* L10 CoPt, 120° spin spiral: PBEsol mean distance to the closest neighbouring atom 2.622 Å
* Co4Hf5W [P4/mmm]: PET-OMat-S (machine-learned potential) lowest zone-centre optic mode frequency (negative when imaginary) 40.17 1/cm
* PbS3Sn2 [P-3m1]: r2SCAN volume 25.2 Å^3/atom
* UV2 [Fd-3m]: MACE-MPA-0 (machine-learned potential) lowest zone-centre optic mode frequency (negative when imaginary) 47.59 1/cm
* MgN2Si [Cm]: HSE06 (remark: doubtful) reciprocal of the direction-averaged inverse hole effective mass 1.242 m0
* CaZnAsI [R-3m], +5.4% shear strain between [1-100] and [0001]: r2SCAN+D4 electron effective mass m* 0.15 m0
* B20-type GeMn: PBEsol length of lattice vector a 4.682 Å, mass density 8.256 g/cc, mean distance to the closest neighbouring atom 2.386 Å [measured: a = 4.795 Å (B20 (FeSi type), X-ray powder diffraction)]
* cubic TiS2 [Fd-3m], +1% biaxial strain in the (110) plane: GFN1-xTB (tight binding) volume 19.1 Å^3/atom [measured: unstrained TiS2 (C2/m): volume = 39.12 Å³/atom (diffraction)]
* C2H12Ga2N2 [P21/c]: HSE06+D3 shortest N nearest-neighbour distance 1.019 Å, largest N–ligand distance in the first coordination shell 1.019 Å
* BiGeLiSe3 [P3m1], 50% unlike-species pairs, P3m1 ordering: r2SCAN enthalpy of formation -0.58 eV/atom
* Mg4PdPt2 [R-3m]: r2SCAN single-crystal elastic constant C33 142.3 GPa, single-crystal elastic constant C44 39.55 GPa, Poisson's ratio from the Hill-averaged bulk and shear moduli 0.318, polycrystalline longitudinal elastic wave velocity v_l 4.302 km s⁻¹, transverse elastic wave velocity in the polycrystal 2.224 km s⁻¹, θ_D from the mean sound velocity 285.6 K
* TiNiCu2 [P21/m], -0.5% biaxial strain in the (001) plane: PET-OMAD-S (machine-learned potential) volume 12.1 Å^3/atom